Simulation summary

compound	symmetry	system	lab value	method	remark	result
BiNiO<sub>5</sub>As	P-1	-	-	r2SCAN+U	without LO-TO splitting	highest phonon wavenumber at q = 0 (without LO–TO splitting) 841 cm-1
hexagonal GaTe	-	-	-	r2SCAN+rVV10	-	thermal expansion coefficient along the a axis at 300 K 8.1 ppm/K; thermal expansion coefficient along the b axis at 300 K 8.1 ppm/K; c-axis CTE at 300 K 15.3 ppm/K
SnTe2S6	C2/m	holes	-	HSE06 + SOC	-	thermoelectric power at 900 K and a carrier density of 1e+18 cm⁻³ 665 uV/K; thermoelectric power at 900 K and a carrier density of 1e+19 cm⁻³ 559 uV/K; thermoelectric power at 900 K and a carrier density of 1e+20 cm⁻³ 362 uV/K; thermoelectric power at 900 K and a carrier density of 1e+21 cm⁻³ 166 uV/K
ZnLi<sub>2</sub>GeO<sub>4</sub>	Pmn2<sub>1</sub>	-	-	r2SCAN meta-GGA	-	c<sub>V</sub>(298 K) 0.665 kJ/(kg K)
Cd<sub>2</sub>TeS	R3m	-	-	r2SCAN and r2SCAN+rVV10	-	ε(0) 10.5
copper manganese oxide (CuMnO<sub>2</sub>)	C2/m	-	highest zone-centre phonon 679 cm⁻¹ (powder, Raman scattering at room temperature)	r2SCAN+U	without LO-TO splitting	highest phonon wavenumber at q = 0 (without LO–TO splitting) 681 cm-1
barium silver antimonide (BaAgSb)	P6<sub>3</sub>/mmc	p-type carriers	-	r2SCAN + SOC	The undoped crystal's own electrons and holes change the coefficient by 10 μV/K or more up to 10¹⁸ per cm³ at 300 K, up to 10¹⁹ at 600 K and up to 10¹⁹ at 900 K, and the second set's often at heavier doping and lower temperature too. Those values hang on the gap, and on giving electrons and holes the same relaxation time. r2SCAN usually makes a gap too narrow. HSE06 gives these bands a gap of 0.33 eV	(S²σ/τ)_max at T = 300 K subject to abs(S) ≥ 100 μV/K 1.6 ×10¹⁰ W/(m K² s); (S²σ/τ)_max at T = 600 K subject to abs(S) ≥ 100 μV/K 6.1 ×10¹⁰ W/(m K² s); (S²σ/τ)_max at T = 900 K subject to abs(S) ≥ 100 μV/K 16 ×10¹⁰ W/(m K² s)
barium magnesium gallium phosphide (Ba<sub>2</sub>MgGa<sub>2</sub>P<sub>4</sub>)	C2/m	-	-	HSE06 + SOC	-	carrier concentration n = p in the undoped material at 600 K 2.4e+16 per cm³; carrier concentration n = p in the undoped material at 900 K 8.6e+17 per cm³